Computed values

r²SCAN+rVV10 run on Bi₄ScSbTe₉ (Cm) (remark: doubtful: it includes the strain energy of another functional's geometry) finished: ΔE_f = -0.43 eV/atom
SCAN run on Mo₂HfO₈, point defect V_Mo⁰ in a sheet, simulation box of 33 atoms (remark: doubtful) finished: E_vac − E_VBM = 8.23 eV
rVV10 run on Y₂La₃Se₆ (C2/m), point defect Te_Se (next to 3 Y), 1 of 18 replaced (remark: doubtful: it relaxed to a cell whose proportions differ from the given one's by over 8%) finished: DOS within ~0.4 eV of E_F = 0.383 states/eV per atom
N12-SX run on β-GaTe, point defect Sn_Te, 1 of 16 replaced finished: computed widest DOS gap near the Fermi level E_F = 0.693 eV, computed HOMO-LUMO gap = 0.693 eV; vs experiment: GaTe (P63/mmc): smallest direct gap = 1.45 eV (film, optical transmission)
HISS run on Ga₁₁ZnTi₄ (P4mm) finished: DOS within ~0.4 eV of E_F = 0.216 states/eV per atom
r²SCAN run on Al₃Sc₃SiN₅ (Cm), widely separated impurity pair finished: computed HOMO-LUMO gap = 0.000 eV
HSE03 run on In₈Ag₄La (C2/m), point defect Pt_Ag (site 2 of 2), 25% Pt-doped finished: DOS within ~0.4 eV of E_F = 0.289 states/eV per atom
PBEsol run on Rb₂Se₅ (010) surface (C2/m), 8.5 Å slab finished: surface energy γ = 0.23 J m-2
BLYP run on Co3Pt2Al (P4/mmm), (101) surface, 10.4 Å film (remark: doubtful: it includes the strain energy of another functional's geometry) finished: surface energy γ = 1.53 J m-2
r²SCAN run on Pb₇S₆Se (R-3), point defect V_S⁰, 28-atom supercell, referenced to the pure elements (remark: doubtful) finished: defect formation energy = 2.28 eV
HSE06 run on AgAlO2 (P63/mmc), (10-10) surface, 5.0 Å film finished: computed band gap = 2.49 eV; vs experiment: bulk AgAlO2 (orthorhombic β, Pna21): band gap = 2.95 eV
r²SCAN+rVV10 run on ordered Sn₀.₅GeSi₁.₅N₄ (Imm2), point defect V_N⁰ (next to 2 Ge and 2 Si), 28-atom supercell, referenced to the pure elements (remark: doubtful: it includes the strain energy of another functional's geometry) finished: defect formation energy = 4.38 eV